Calculated properties

Within r2SCAN meta-GGA, VLiRb$_{2}$Cl$_{6}$ in #166 is found to have a maximum on-site magnetic moment of 1.73 μ_B and a volume magnetization μ$_{0M}$ of 0.00 T.
CsVMoCl6 in P3m1 was studied in r2SCAN+U+rVV10, where its maximum on-site magnetic moment equals 2.41 μ_B and its volume magnetization μ$_{0M}$ equals 0.00 T.
Li2NiMoO4 in C2/c was studied in r2SCAN+U, where its maximum on-site magnetic moment equals 1.66 μ_B, its volume magnetization μ$_{0M}$ equals 0.00 T and its E(lowest non-FM order) − E(FM) equals -53 meV per magnetic atom.
stibivanite (VSb$_{2}$O$_{5}$) in #15 was studied in r2SCAN meta-GGA, where its maximum on-site magnetic moment equals 0.67 μ_B, its volume magnetization μ$_{0M}$ equals 0.00 T and its E(lowest non-FM order) − E(FM) equals -6 meV per magnetic atom.
MnCo$_{2}$CaO$_{6}$ in #63 was studied in r2SCAN+U (remark: the magnetic order is undecided), where its maximum on-site magnetic moment equals 2.64 μ_B, its volume magnetization μ$_{0M}$ equals 0.31 T and its E(lowest non-FM order) − E(FM) equals 0.0 meV per magnetic atom.
Within r2SCAN meta-GGA, AgLi$_{2}$GeO$_{4}$ in #129 is found to have a maximum on-site magnetic moment of 0.39 μ_B, a volume magnetization μ$_{0M}$ of 0.00 T, a magnitude of the spin polarisation P at the Fermi energy of 0.0 % and an E(lowest non-FM order) − E(FM) of -18 meV per magnetic atom.
Within r2SCAN meta-GGA, MnRe$_{5}$B$_{2}$ in #38 is found to have a maximum on-site magnetic moment of 2.67 μ_B, a volume magnetization μ$_{0M}$ of 0.00 T, a magnitude of the spin polarisation P at the Fermi energy of 0.0 % and an E(lowest non-FM order) − E(FM) of -10 meV per magnetic atom.
FeTlF$_{6}$ in #148 was studied in r2SCAN+U, where its maximum on-site magnetic moment equals 4.09 μ_B, its volume magnetization μ$_{0M}$ equals 0.00 T and its E(lowest non-FM order) − E(FM) equals -8 meV per magnetic atom.
MnCs$_{3}$Cl$_{5}$ in #140 was studied in DFT (PBE), where its maximum on-site magnetic moment equals 4.13 μ_B, its volume magnetization μ$_{0M}$ equals 0.00 T and its E(lowest non-FM order) − E(FM) equals 0.0 meV per magnetic atom.
Within r2SCAN meta-GGA, Cr$_{5}$Cs$_{6}$S$_{8}$ in #107 is found to have a maximum on-site magnetic moment of 3.13 μ_B, a volume magnetization μ$_{0M}$ of 0.00 T and an E(lowest non-FM order) − E(FM) of -328 meV per magnetic atom.
Within r2SCAN meta-GGA, chromium monogermanide in #38 is found to have a maximum on-site magnetic moment of 2.46 μ_B, a volume magnetization μ$_{0M}$ of 0.00 T, a magnitude of the spin polarisation P at the Fermi energy of 0.0 % and an E(lowest non-FM order) − E(FM) of -179.2 meV per magnetic atom.
Ni$_{4}$FeTh in #65 was studied in r2SCAN meta-GGA, where its maximum on-site magnetic moment equals 2.88 μ_B, its volume magnetization μ$_{0M}$ equals 0.53 T, its magnitude of the spin polarisation P at the Fermi energy equals 47 % and its E(lowest non-FM order) − E(FM) equals 47 meV per magnetic atom.
AuYGd in #62 was studied in r2SCAN meta-GGA, where its maximum on-site magnetic moment equals 7.16 μ_B, its volume magnetization μ$_{0M}$ equals 0.00 T, its magnitude of the spin polarisation P at the Fermi energy equals 0.0 % and its E(lowest non-FM order) − E(FM) equals -27.8 meV per magnetic atom.
Within HSE06 hybrid DFT, NH$_{4}$Cu$_{2}$F$_{5}$ in #9 is found to have a maximum on-site magnetic moment of 0.83 μ_B and a volume magnetization μ$_{0M}$ of 0.00 T.
Within r2SCAN meta-GGA, GdAuSb in P63/mmc is found to have a maximum on-site magnetic moment of 7.09 μ_B, a volume magnetization μ$_{0M}$ of 0.00 T, a magnitude of the spin polarisation P at the Fermi energy of 0.0 % and an E(lowest non-FM order) − E(FM) of -11 meV per magnetic atom.
Within r2SCAN+U, Mn$_{2}$NiF$_{6}$ in #3 is found to have a maximum on-site magnetic moment of 4.28 μ_B, a volume magnetization μ$_{0M}$ of 0.53 T and an E(lowest non-FM order) − E(FM) of -27.3 meV per magnetic atom.
ZrGd$_{3}$SbAs$_{3}$ in #221 was studied in r2SCAN meta-GGA, where its maximum on-site magnetic moment equals 7.04 μ_B, its volume magnetization μ$_{0M}$ equals 0.00 T, its magnitude of the spin polarisation P at the Fermi energy equals 0.0 % and its E(lowest non-FM order) − E(FM) equals -10 meV per magnetic atom.
WLiO$_{3}$ in #9 was studied in r2SCAN+U (remark: the magnetic order is undecided), where its maximum on-site magnetic moment equals 0.48 μ_B, its volume magnetization μ$_{0M}$ equals 0.23 T, its magnitude of the spin polarisation P at the Fermi energy equals 100 % and its E(lowest non-FM order) − E(FM) equals 3 meV per magnetic atom.
FeRu2Si2 in C2/m was studied in DFT (PBE), where its maximum on-site magnetic moment equals 2.92 μ_B, its volume magnetization μ$_{0M}$ equals 0.38 T, its magnitude of the spin polarisation P at the Fermi energy equals 42 % and its E(lowest non-FM order) − E(FM) equals 0.0 meV per magnetic atom.
Within r2SCAN meta-GGA, Cr$_{5}$InS$_{8}$ in #8 is found to have a maximum on-site magnetic moment of 2.72 μ_B, a volume magnetization μ$_{0M}$ of 0.00 T and an E(lowest non-FM order) − E(FM) of -15 meV per magnetic atom.
Within r2SCAN meta-GGA, Gd3BiO3 in C2/m (remark: the magnetic order is undecided) is found to have a maximum on-site magnetic moment of 6.86 μ_B.
GdBC in #65 was studied in r2SCAN meta-GGA, where its maximum on-site magnetic moment equals 6.94 μ_B, its volume magnetization μ$_{0M}$ equals 1.47 T, its magnitude of the spin polarisation P at the Fermi energy equals 8 % and its E(lowest non-FM order) − E(FM) equals 0.0 meV per magnetic atom.
IrLi$_{6}$RbO$_{6}$ in #166 was studied in r2SCAN meta-GGA (remark: the magnetic order is undecided), where its maximum on-site magnetic moment equals 0.90 μ_B, its volume magnetization μ$_{0M}$ equals 0.17 T and its E(lowest non-FM order) − E(FM) equals 1 meV per magnetic atom.
GdBO3 in P212121 was studied in DFT (PBE), where its maximum on-site magnetic moment equals 6.79 μ_B, its volume magnetization μ$_{0M}$ equals 0.00 T and its E(lowest non-FM order) − E(FM) equals -4 meV per magnetic atom. As measured, GdBO3 (C2/c) has a saturation moment per atom of 1.32 μB (powder, 2 K, magnetisation saturated in 9 T).
Within r2SCAN+U, FeCsO$_{2}$ in #9 is found to have a maximum on-site magnetic moment of 3.67 μ_B, a volume magnetization μ$_{0M}$ of 0.00 T and an E(lowest non-FM order) − E(FM) of -344.6 meV per magnetic atom. Measurements on FeCsO2 (Pbca) find an ordered moment of 3.9 μB (for Fe, neutron powder diffraction).
Within r2SCAN meta-GGA, Co$_{2}$TaZrH$_{6}$ in #38 is found to have a maximum on-site magnetic moment of 1.05 μ_B, a volume magnetization μ$_{0M}$ of 0.00 T, a magnitude of the spin polarisation P at the Fermi energy of 0.0 % and an E(lowest non-FM order) − E(FM) of -18 meV per magnetic atom.
Fe$_{4}$Ac$_{3}$LaO$_{12}$ in #155 was studied in r2SCAN+U, where its maximum on-site magnetic moment equals 3.92 μ_B, its volume magnetization μ$_{0M}$ equals 0.00 T and its E(lowest non-FM order) − E(FM) equals -266 meV per magnetic atom.
Within r2SCAN meta-GGA, VUN$_{2}$ in #62 (remark: the magnetic order is undecided) is found to have a maximum on-site magnetic moment of 1.17 μ_B, a volume magnetization μ$_{0M}$ of 0.28 T, a magnitude of the spin polarisation P at the Fermi energy of 48 % and an E(lowest non-FM order) − E(FM) of 4 meV per magnetic atom.
Within HSE06 hybrid DFT, tetrahedral lithium iron(III) oxide is found to have a maximum on-site magnetic moment of 3.75 μ_B, a volume magnetization μ$_{0M}$ of 0.00 T and an E(lowest non-FM order) − E(FM) of -253 meV per magnetic atom. When LiFeO2 (tetragonal, I41/amd) is measured, the ordered moment is 4.5 μB (for Fe, 77 K).
Within r2SCAN+U, CrAlLi$_{2}$O$_{4}$ in #166 is found to have a maximum on-site magnetic moment of 2.37 μ_B, a volume magnetization μ$_{0M}$ of 0.00 T and an E(lowest non-FM order) − E(FM) of -110 meV per magnetic atom.
UOS in P4/nmm was studied in DFT (PBE), where its maximum on-site magnetic moment equals 1.65 μ_B, its volume magnetization μ$_{0M}$ equals 0.47 T, its magnitude of the spin polarisation P at the Fermi energy equals 98 % and its E(lowest non-FM order) − E(FM) equals 24 meV per magnetic atom. Measurements on it find an ordered moment of 1.9 μB (for U, neutron diffraction).
Al$_{2}$Rh$_{2}$Ti in #123 was studied in r2SCAN meta-GGA, where its maximum on-site magnetic moment equals 0.55 μ_B, its volume magnetization μ$_{0M}$ equals 0.00 T, its magnitude of the spin polarisation P at the Fermi energy equals 0.0 % and its E(lowest non-FM order) − E(FM) equals -7.3 meV per magnetic atom.